formula; symmetry; case; method; remark; result; measured
InAuTe4; C2/m; +1.5% biaxial strain in the (001) plane; HSE06; -; lowest optical-branch frequency at the BZ center (negative for an imaginary mode) 32.73 cm^-1; -
SnAuHf6; Pm-3; -; PET-OMat-S (machine-learned potential); -; "arithmetic mean of the Voigt and Reuss shear moduli 68.19 GPa; isotropic Young's modulus in the Voigt–Reuss–Hill (VRH) scheme 172.0 GPa; single-crystal elastic constant C11 265.1 GPa; single-crystal elastic constant C12 47.38 GPa; single-crystal elastic constant C44 49.38 GPa; maximum phonon frequency at Γ (simulation cell) 207.5 cm^-1"; -
Ag2GeSeTe2; Cmc21; -; r2SCAN+D3(BJ); -; formation energy per atom -0.1 eV/atom; -
silicon dioxide (SiO2); Pna21; -; PET-OMAD-S (machine-learned potential); -; cell volume per atom 15 Å3/atom; SiO2 (P3221): volume 12.57 Å³/atom (diffraction)
Ti2PtPdCu2Al2; P-4m2; -; HSE06; -; calculated band-gap energy 0.0 eV; -
Cs2Na3LiF6; C2; -; LDA; doubtful: it includes the strain energy of another functional's geometry; formation energy per atom -2.9 eV/atom; -
AlZn3Sc2; Cm; -; HISS; -; density of electronic states g(E) within roughly 0.2 eV on either side of the Fermi level 0.420 states/eV per atom; -
ordered Ge0.375Si0.625; P-4m2; +1.2% biaxial strain in the (110) plane; HSE06; -; calculated E_g^dir 1.192 eV; -